Simulation summary

[HSEsol] HfTa5Mo6 (Immm), (001) surface, 13.6 Å film: DOS near E_F (about ±0.2 eV) = 0.694 states/eV per atom
[PET-MAD-S 1.6 (machine-learned potential)] Sc5GeTe5 (C2/m) (remark: without LO-TO splitting): maximum zone-center phonon frequency (no LO-TO splitting) = 233 cm-1
[DFT (PBEsol)] Pt7Ag6 (R-3m): DOS near E_F (about ±0.4 eV) = 0.514 states/eV per atom
[HSE06 hybrid DFT] Ti-Ir-Zn compound TiIrZn2 (F-43m, No. 216), (110) slab, t_film = 8.6 Å (remark: doubtful: the cells may differ in a second way, such as a distortion that only some of them made, so their differences needn't come from the stated change): DOS near E_F (about ±0.2 eV) = 0.404 states/eV per atom
[DFT (PBEsol)] Ag3Ca4CuF4Te4 (I-42m, No. 121): CaCuTeF–CaAgTeF mixing energy (P4/nmm endmembers as reference) = 10.25 meV per atom
[MACE-MPA-0 (machine-learned potential)] Pt4AuCu (P4/mmm), neutral Au vacancy, 24-atom cell, from the pure elements: defect formation enthalpy ΔH_f = 0.79 eV
[HSE06 hybrid DFT] Sc-Nb-Rh compound ScNb2Rh9 (P4/mmm, No. 123), neutral nitrogen interstitial defect (N_i), calculated in a cell of 48 atoms: DOS near E_F (about ±0.4 eV) = 0.443 states/eV per atom
[HSE06 hybrid DFT] Au3GeSb (P-1, No. 2), (010) slab, t_film = 12.4 Å: vacuum work function = 4.70 eV
[r2SCAN meta-GGA] magnesium cadmium mercury telluride MgCd2HgTe4 (Amm2, No. 38), neutral magnesium vacancy (VMg), 32-atom host supercell, chemical potentials taken from the elemental phases: defect formation enthalpy ΔH_f = 3.93 eV
[r²SCAN+D3(BJ)] titanium tin oxide Ti6Sn2O (Fm-3m, No. 225), (111) slab, t_film = 19.1 Å: vacuum work function = 4.30 eV
[DFT (PBEsol)] cerium silver silicide CeAgSi2 (Cmcm, No. 63): net spin moment = 0.07 μ_B/atom
[HSE06 hybrid DFT] NiAlGe (F-43m): DOS near E_F (about ±0.2 eV) = 0.270 states/eV per atom, ⟨v_F⟩ = 11.19 10⁵ m/s
[PET-OMat-S (machine-learned potential)] Ca8Sb5Te (I-4), Pb substituting for Sb (site 1 of 2), 1 in 10: energy of substitution = 1.50 eV
[HISS+SOC] CdHfF6 (Fm-3m), (001) surface, 4.2 Å film: IP = 11.48 eV
[HSE06 hybrid DFT] LaNO2Sc2 (P-3m1, No. 164), (11-20) slab, t_film = 4.8 Å: vacuum work function = 2.48 eV
[PET-MAD-S 1.6 (machine-learned potential)] famatinite (Cu3S4Sb), substitutional palladium impurity at the antimony site (PdSb), site fraction 1/4: energy of substitution = 0.63 eV
[DFT (PBEsol)] FFeO3Te (P2_1/c, No. 14) (remark: not the ground state): net spin moment = 0.83 μ_B/atom
[HSE06 hybrid DFT] magnesium cadmium sulfide MgCdS2 (Pna2_1, No. 33), (010) slab, t_film = 4.1 Å: theoretical min. direct gap = 4.015 eV
[MACE-MPA-0 (machine-learned potential)] Ru-Pt-Ga compound Ru2PtGa3 (Cmmm, No. 65), (010) slab, t_film = 12.7 Å: γ_surf = 1.44 J/m2
[r²SCAN+rVV10] Ti-Cu-Al compound TiCu2Al4 (R3m, No. 160), (11-20) slab, t_film = 5.6 Å: γ_surf = 1.45 J/m2
[r²SCANh] copper aluminum telluride CuAlTe2 (I-42d, No. 122), substitutional manganese impurity at the aluminum site (MnAl), site fraction 1/10: total magnetization of the cell = 4 μB, largest atomic spin magnetic moment = 4.490 μB
[r2SCAN meta-GGA] GeP2Zn (C2, No. 5): bulk elastic modulus = 85 GPa; vs lab value: GeP2Zn (I-42d): bulk modulus = 79 GPa (energy-dispersive x-ray diffraction in a diamond anvil cell)
[DFT (PBEsol)] Ti-Pt-Sn compound TiPt12Sn3 (P4/mmm, No. 123), substitutional gallium impurity at the tin site (GaSn) (site 1 of 2), site fraction 1/6: energy of substitution = -0.35 eV
[HSE06 hybrid DFT] Cu2GeS3 (Cmc2_1, No. 36): volume = 18.7 Å^3/atom